DFT results

formula; space group; system; experiment; functional; remark; result
Ca5Hg3; I4/mcm; -; a = 8.189, c = 14.701 Å (diffraction); DFT (r2SCAN); -; "lattice parameter along the a axis 8.166 Å; c-axis length 14.732 Å"
charge-compensated Al/Gd co-doped polar orthorhombic Hf0.5Zr0.5O2 (Pca2_1) with Al on 6.25% and Gd on 6.25% of cation sites and vacancies on 3.12% of O sites; -; cell and ions relaxed to zero stress, single Hf14Zr14Al2Gd2O62 SQS cell; -; DFT (r2SCAN); not checked against measurements; "unit-cell edge length a 5.253 Å; b-axis length 5.066 Å; unit-cell parameter c 5.082 Å"
HfO2 (polar orthorhombic Pca2₁) doped with Gd on 12.5% of the cation sublattice and charge-balanced by vacancies on 3.12% of O sites; -; cell and ions relaxed to zero stress, single Hf28Gd4O62 SQS cell; -; hybrid DFT (HSE06); not checked against measurements; "unit-cell edge length a 5.272 Å; b-axis length 5.082 Å; unit-cell parameter c 5.135 Å"
layered hexagonal (held flat) Al0.67Sc0.33N with La on 8.33% of the cation sites; -; clamped to the wurtzite phase's (0001) plane at +1% biaxial strain, one quasi-random Al28Sc16La4N48 cell; -; DFT (LDA); not checked against measurements; "unit-cell edge length a 3.341 Å; unit-cell parameter c 4.547 Å"
(Sc, Sb) co-doped anatase TiO2 (4 Sc_Ti + 4 Sb_Ti in 8 f.u.); -; lowest-energy configuration in the search, zero-stress geometry, symmetry I-4m2, a ≤ b along the parent anatase axes; -; DFT (LDA); not checked against measurements; "unit-cell edge length a 3.891 Å; cell length b 3.891 Å; c-axis length 10.334 Å; volume per formula unit 39.12 Å3"
polar orthorhombic (Pca21) ZrO2 with La on 12.5% of the cation sites and F on 6.25% of the anion sites; -; stress-free, one quasi-random Zr28La4O60F4 cell; -; r2SCAN+rVV10; not checked against measurements; "unit-cell edge length a 5.343 Å; b-axis length 5.138 Å; unit-cell parameter c 5.191 Å"
Pca2₁ HfO2 with 6.25% Si on the cation sites; -; (001) film, 0% epitaxial strain, one Hf30Si2O64 SQS supercell; -; DFT (LDA); not checked against measurements; "unit-cell edge length a 5.207 Å; b-axis length 4.948 Å; unit-cell parameter c 4.970 Å"
HfO2 (polar orthorhombic Pca2₁) doped with Pb on 6.25% of the cation sublattice and charge-balanced by vacancies on 3.12% of O sites; -; cell and ions relaxed to zero stress, single Hf30Pb2O62 SQS cell; -; DFT (PBEsol); not checked against measurements; "unit-cell edge length a 5.260 Å; b-axis length 5.009 Å; unit-cell parameter c 5.079 Å"
charge-compensated Al/Gd co-doped polar orthorhombic ZrO2 (Pca2_1) with Al on 3.12% and Gd on 3.12% of cation sites and vacancies on 1.56% of O sites; -; cell and ions relaxed to zero stress, single Zr30AlGdO63 SQS cell; -; DFT (PBEsol); not checked against measurements; "unit-cell edge length a 5.263 Å; b-axis length 5.062 Å; unit-cell parameter c 5.091 Å"
Pca2₁ Hf0.5Zr0.5O2 with 6.25% Ge on the cation sites; -; (001) film, -1% epitaxial strain, one Hf15Zr15Ge2O64 SQS supercell; -; r2SCAN+rVV10; not checked against measurements; "unit-cell edge length a 5.225 Å; b-axis length 4.968 Å; unit-cell parameter c 5.081 Å"
wurtzite AlN with Er on 50% of the cation sites; -; stress-free, one quasi-random Al24Er24N48 cell; -; DFT (r2SCAN); not checked against measurements; "unit-cell edge length a 3.489 Å; unit-cell parameter c 5.156 Å"
HfO2 (polar orthorhombic Pca2₁) doped with Gd on 6.25% of the cation sublattice and charge-balanced by vacancies on 1.56% of O sites; -; cell and ions relaxed to zero stress, single Hf30Gd2O63 SQS cell; -; r2SCAN+rVV10; not checked against measurements; "unit-cell edge length a 5.251 Å; b-axis length 5.036 Å; unit-cell parameter c 5.076 Å"
anatase TiO2; -; (001) film at -2% biaxial strain, space group I41/amd, the ideal anatase cell's axes a ≤ b; -; r2SCAN+rVV10; not checked against measurements; "unit-cell edge length a 3.699 Å; cell length b 3.699 Å; c-axis length 9.834 Å; volume per formula unit 33.64 Å3"
rutile TiO2/SiO2 (001) superlattice; -; 1 and 1 cation planes in turn, stress-free, space group Cmmm, the ideal rutile cell's axes a ≤ b; -; DFT (LDA); not checked against measurements; "unit-cell edge length a 4.396 Å; cell length b 4.396 Å; c-axis length 2.767 Å; volume per formula unit 26.73 Å3; maximum angular distortion of the unit cell from 90° 0.5 deg"
anatase TiO2 with 2 O replaced by N and 1 O vacancy per 8 f.u.; -; lowest-energy configuration in the search, zero-stress geometry, symmetry C2/m, a ≤ b along the parent anatase axes; -; DFT (PBEsol); not checked against measurements; "unit-cell edge length a 3.717 Å; cell length b 3.885 Å; c-axis length 9.843 Å; volume per formula unit 35.52 Å3; maximum angular distortion of the unit cell from 90° 2.1 deg"
lanthanum-doped GaN, hexagonal BN-like polymorph with planarity enforced, 4.17% cation-site doping; -; cell and ions relaxed to zero stress, single Ga46La2N48 SQS cell; -; DFT (r2SCAN); not checked against measurements; "unit-cell edge length a 3.338 Å; unit-cell parameter c 4.818 Å"
layered hexagonal (held flat) AlN with Sc on 41.7% of the cation sites; -; clamped to the wurtzite phase's (0001) plane at -2% biaxial strain, one quasi-random Al28Sc20N48 cell; -; r2SCAN+rVV10; not checked against measurements; "unit-cell edge length a 3.242 Å; unit-cell parameter c 4.580 Å"
Si-substituted Al0.75Sc0.25N in the zinc blende structure, 18.8% of cation sites, charge-balanced by empty cation sites (6.25% of cation sites); -; cell and ions relaxed to zero stress, single Al24Sc12Si9N48 SQS cell; -; DFT (r2SCAN); not checked against measurements; unit-cell edge length a 4.439 Å
wurtzite AlN alloyed with Ga and Y at 4.17% and 4.17% of the cation sites, respectively; -; cell and ions relaxed to zero stress, single Al44Ga2Y2N48 SQS cell; -; r2SCAN+rVV10; not checked against measurements; "unit-cell edge length a 3.137 Å; unit-cell parameter c 5.011 Å"
planar-constrained hexagonal h-GaN with 25% of the cations replaced by Mg and 12.5% by Nb; -; cell and ions relaxed to zero stress, single Ga30Mg12Nb6N48 SQS cell; -; DFT (r2SCAN); not checked against measurements; "unit-cell edge length a 3.419 Å; unit-cell parameter c 4.542 Å"
LaAuGe; P63mc; -; a = 4.462, c = 8.161 Å (diffraction); DFT (r2SCAN); -; "lattice parameter along the a axis 4.485 Å; c-axis length 8.245 Å"
planar-constrained hexagonal h-AlN with 16.7% of the cations replaced by Zn and 16.7% by Ti; -; cell and ions relaxed to zero stress, single Al32Zn8Ti8N48 SQS cell; -; DFT (PBEsol); not checked against measurements; "unit-cell edge length a 3.348 Å; unit-cell parameter c 4.238 Å"
layered hexagonal (held flat) ZnO with Mg on 16.7% of the cation sites; -; clamped to the wurtzite phase's (0001) plane at -1% biaxial strain, one quasi-random Zn40Mg8O48 cell; -; DFT (r2SCAN); not checked against measurements; "unit-cell edge length a 3.208 Å; unit-cell parameter c 4.922 Å"
Ba2Mg17; R-3m; -; -; DFT (r2SCAN); -; "unit-cell parameter a referred to hexagonal axes 10.625 Å; cell dimension c referred to hexagonal axes 15.533 Å"